DFT results

Within HSE, BMg3N3 [P6_3/mmc] is found to have a theoretical smallest valence-to-conduction band gap at the same k-point of 2.516 eV.
O1-NiO2 [P-3m1] was studied in DD-r2SCANH, where its theoretical smallest valence-to-conduction band gap at the same k-point equals 2.040 eV.
Se2Zr [P6_3mc] was studied in r2SCAN+rVV10, where its theoretical smallest valence-to-conduction band gap at the same k-point equals 1.379 eV. In the lab, Se2Zr (P-3m1) shows a smallest direct gap of 1.61 eV.
Within HSE, Cu2GaInSe4 [I-42m] is found to have a theoretical smallest valence-to-conduction band gap at the same k-point of 0.848 eV.
Within r2SCAN0, Mg2O5Zn3 [I-4m2] is found to have a theoretical smallest valence-to-conduction band gap at the same k-point of 4.171 eV. As measured, Zn0.6Mg0.4O (alloy, wurtzite, P63mc) has an optical gap of 4.35 eV (film, 298 K, direct-gap plot, excitonic edge, barrier layer, optical transmittance).
Within HSE06+D3(BJ), Pt2S6SeSn2Te [Cm] is found to have a theoretical smallest valence-to-conduction band gap at the same k-point of 1.466 eV.
Bi2O6SrZr [R-3] was studied in DD-RSH-CAM, where its theoretical smallest valence-to-conduction band gap at the same k-point equals 4.829 eV.
CaFS [C2/m] was studied in GGA-PBEsol (remark: doubtful: it relaxed to a cell whose proportions differ from the given one's by over 8%), where its theoretical smallest valence-to-conduction band gap at the same k-point equals 1.852 eV.
Rb2PdS2 [Immm] (+1% uniaxial strain along [100], other dimensions held) was studied in WC, where its theoretical smallest valence-to-conduction band gap at the same k-point equals 1.477 eV.
Within r²SCAN, Br3ClKOV [P1] ((001) biaxial strain, ε_∥ = +1.5%, ε_⊥ = 0) is found to have a theoretical smallest valence-to-conduction band gap at the same k-point of 1.071 eV.
Mg3V2O8 [Cmce] was studied in PBE0, where its theoretical smallest valence-to-conduction band gap at the same k-point equals 5.755 eV. In the lab, it shows an optical gap of 3.85 eV (fundamental absorption boundary, optical absorption).
BaSe3 [P-42_1m] (0.5 GPa) was studied in PBEsol+D3(BJ), where its theoretical smallest valence-to-conduction band gap at the same k-point equals 0.948 eV. As measured, BaSe3 (P-421m) at ambient pressure has a smallest direct gap of 1.7 eV (powder, optical absorption edge).
Cl6In2LaNa [R3] was studied in DD-RSH-CAM, where its theoretical smallest valence-to-conduction band gap at the same k-point equals 5.764 eV.
Al3NbO7 [Cmcm] was studied in r2SCAN+D3(BJ)-ATM, where its theoretical smallest valence-to-conduction band gap at the same k-point equals 1.594 eV.
Within HSE, PbSi5 [C2/m] is found to have a theoretical smallest valence-to-conduction band gap at the same k-point of 0.526 eV, a harmonic mean of the directional hole effective masses of 0.165 mₑ, a modulus of rigidity (Hill average) of 53.74 GPa, an isotropic Young's modulus in the Voigt–Reuss–Hill (VRH) scheme of 131.6 GPa, a ν (Hill average) of 0.224 and a longitudinal sound speed in the polycrystalline material of 5.980 km/s.
Be2Cd2MgTe5 [I-4m2] was studied in r2SCAN+D3(BJ), where its theoretical smallest valence-to-conduction band gap at the same k-point equals 2.110 eV.